TiCr₄B₁₀ in No. 187 was studied in r²SCAN, where its elastic shear modulus equals 250.1 GPa and its Young's modulus E equals 568 GPa. Within r2SCAN+U+rVV10, MnSnVO₆ in No. 29 is found to have a volume per atom of 10.5 Å3/atom. Ca₂TiVN₄ in No. 11 (double counting: fixed, bands: pbesol, kelvin: 600) was studied in PBEsol+DMFT at 600 K with a fixed double counting, paramagnetic, where its calculated paramagnetic-phase band gap from dynamical mean-field theory equals 0.0 eV, its DMFT mass enhancement equals 1.39, its γ_DMFT per f.u. equals 7.8 mJ/(mol K²), its largest long-lived local moment of the paramagnet along a single axis from dynamical mean-field theory equals 0.31 μ_B and its largest equal-time local moment ⟨m_z²⟩^(1/2) from dynamical mean-field theory (DMFT) equals 1.67 μ_B. Sc₂Sn in No. 194 was studied in r²SCAN, where its elastic shear modulus equals 42 GPa and its Young's modulus E equals 106 GPa. Ti2SiS5 in P1 was studied in r2SCAN+rVV10, where its magnetic moment equals 0.05 μB per atom. BaLaMnF₇ in No. 19 was studied in r2SCAN+U (remark: the magnetic order is undecided), where its magnetic moment equals 0.50 μB per atom. Within r²SCAN, CoVWN₄ in No. 156 (remark: the magnetic order is undecided) is found to have a magnetic moment of 0.02 μB per atom. Zn₄FeScO₇ in No. 194 was studied in r2SCAN+U, where its elastic shear modulus equals 54 GPa and its Young's modulus E equals 147 GPa. Within r²SCAN, NbV3Pd8 in Pmmm is found to have a magnetic moment of 0.00 μB per atom. Within r2SCAN+U, Nb₄VO₁₂ in No. 1 is found to have a spin-spiral stabilization energy relative to the most stable collinear configuration of 0.0 meV per magnetic atom, a deviation from collinearity of the nearest mutually rotated spins in the spin spiral of 0.00 degrees and a twist rate of the spin spiral of 0 ° per nm. Nb₃Fe₈Zn in No. 160 was studied in r²SCAN, where its maximum magnetic moment on an individual atom equals 3.17 μ_B, its net magnetization equals 0.00 T, its abs((N_↑ − N_↓)/(N_↑ + N_↓)) at E_F equals 0.00 % and its energetic preference for ferromagnetism over the lowest-lying alternative ordering equals -48 meV per magnetic atom. HfVB4 in Pbam was studied in r²SCAN, where its elastic shear modulus equals 195 GPa and its Young's modulus E equals 468 GPa. Within r²SCAN, YFeBC in No. 26 is found to have an elastic shear modulus of 94 GPa and a Young's modulus E of 228 GPa. Within r2SCAN+rVV10, Sc₃RhO₆ in No. 206 is found to have a magnetic moment of 0.00 μB per atom. Sr2Co2ScN3 in Cmc21 was studied in PET-OMat, harmonic, on a structure that the potential relaxed and DFT didn't, where its lowest zone-center optical phonon frequency (MLIP, imaginary shown as negative) equals 9 1/cm, its highest Γ-point phonon frequency without LO-TO splitting (machine-learning potential) equals 881 1/cm, its lowest cell-doubling zone-boundary phonon frequency (MLIP, imaginary modes shown as negative) equals 4 1/cm, its imaginary soft-mode frequency from an ML potential (most negative value, 0 if none) equals 0 1/cm, its phonon ω_max (MLIP) equals 898 1/cm and its average phonon frequency from a machine-learning interatomic potential equals 302 1/cm. Within r2SCAN+rVV10, In2SiTe5 in P21/c is found to have a formation energy of -0.26 eV/atom. Cu2Mn3Se4 in Pna21 was studied in r²SCAN, where its largest altermagnetic splitting between spin-up and spin-down bands equals 0.14 eV, its mean altermagnetic spin-splitting energy ⟨ΔE⟩ equals 0.018 eV and its energy of the lowest non-altermagnetic order relative to the lowest altermagnetic order equals 11.5 meV per magnetic atom. SrNi₂C₂ in No. 127 was studied in r²SCAN, where its formation energy equals 0.04 eV/atom. SrNi₅Si₂P in No. 63 was studied in r²SCAN, where its magnetic moment equals 0.00 μB per atom. Within r²SCAN, Mg₂MnRuN₄ in No. 82 is found to have a volume per atom of 12.4 Å3/atom. Within r²SCAN, ScSi₃N₅ in No. 87 is found to have a theoretical density of 3.15 g/cc and a cohesive energy (E_coh) of 6.07 eV/atom. Mn4W2O9 in Cc was studied in r2SCAN+U, where its formation energy equals -2.06 eV/atom. InAlSe₂S in No. 9 was studied in r2SCAN+rVV10, where its theoretical density equals 4.36 g/cc, its E_compound − E_competing phases equals 16 meV atom⁻¹ and its cohesive energy (E_coh) equals 3.88 eV/atom. Within PBEsol+DMFT at 600 K with a fixed double counting, paramagnetic, V₂PtSnSb₂ in No. 63 (double counting: fixed, bands: pbesol, kelvin: 600) is found to have a calculated paramagnetic-phase band gap from dynamical mean-field theory of 0.0 eV, a largest long-lived local moment of the paramagnet along a single axis from dynamical mean-field theory of 2.01 μ_B and a largest equal-time local moment ⟨m_z²⟩^(1/2) from dynamical mean-field theory (DMFT) of 2.65 μ_B. ordered Sr₀.₅Ca₀.₅AuAs in No. 58 was studied in r2SCAN+rVV10, where its K_0 equals 69 GPa. CoSnGe in No. 64 was studied in r²SCAN, where its formation energy equals 0.12 eV/atom. Within r²SCAN, LaGe in No. 14 (no spin) is found to have a volume per atom of 27.6 Å3/atom. In experiments on LaGe (Cmcm), the volume is 26.46 Å³/atom (diffraction). VPd₅Se in No. 123 was studied in r²SCAN, where its formation energy equals -0.25 eV/atom. Within r2SCAN+U, Y₂Ni₂O₅ in No. 14 is found to have a volume per atom of 12.0 Å3/atom. A (101̄0) slab of xifengite (Fe₅Si₃) was studied in r²SCAN, where its surface formation energy equals 2.21 J m⁻². CF₄ phase II was studied in r²SCAN, where its electronic part of the relative permittivity at the r²SCAN level equals 1.69. BaHf₅Sn₃ in No. 123 was studied in r²SCAN, where its volume per atom equals 25.5 Å3/atom.